trigonal TaNb2C3 (P-3m1) (+2.4% uniaxial strain along [0001]) was studied in DFT (PBE), where its near-Fermi-level density of states (DOS, window half-width ≈ 0.2 eV) equals 0.344 states/eV per atom, its strain energy equals 8.787 meV per atom and its uniaxial stress σ (positive in tension) equals 10.41 GPa.
rhombohedral CaLaSn2O6 (R32) was studied in DFT (LDA), where its calculated Eg equals 0.00 eV.
Within MACE-MPA-0 (machine-learned potential), trigonal NbWCrN3 (P3m1) (remark: not the ground state) is found to have a bulk modulus B0 of 340 GPa.
orthorhombic NbWMo2Se8 (Pmm2) (+3% biaxial strain in the (010) plane) was studied in PBE+D3(BJ), where its strain energy equals 22.26 meV per atom and its avg. in-plane stress (+ = tension) equals 5.797 GPa.
Within optB88-vdW, rhombohedral ScNbPTe2 (R3m) is found to have a near-Fermi-level density of states (DOS, window half-width ≈ 0.2 eV) of 0.702 states/eV per atom.
Measurements on unstrained ZnS (F-43m) find a highest zone-centre phonon of 277 cm⁻¹ (Raman scattering at room temperature). zinc-blende ZnS (F-43m) (+2% biaxial strain in the (001) plane) was studied in DFT (PBEsol) (remark: without LO-TO splitting), where its top zone-centre optical mode equals 274 cm^-1.
trigonal Zr3Se4Te2 (P-3m1) was studied in LAK, where its calculated Eg equals 0.00 eV.
monoclinic Mn2FeO3 (P2/m) (-1.5% biaxial strain in the (001) plane) was studied in DFT (PBE), where its largest Mn–ligand distance in the first coordination shell equals 2.208 Å and its ε⊥ (normal to the (001) plane) equals 1.404 %.